Cs2C2O4 (P21/c): calculated and measured properties

### Volume
| source | value | notes |
|---|---|---|
| r²SCAN | 19.35 Å³/atom | calculated |
| r2SCAN+rVV10 | 18.65 Å³/atom | calculated |
| expt. | 19.46 Å³/atom | diffraction |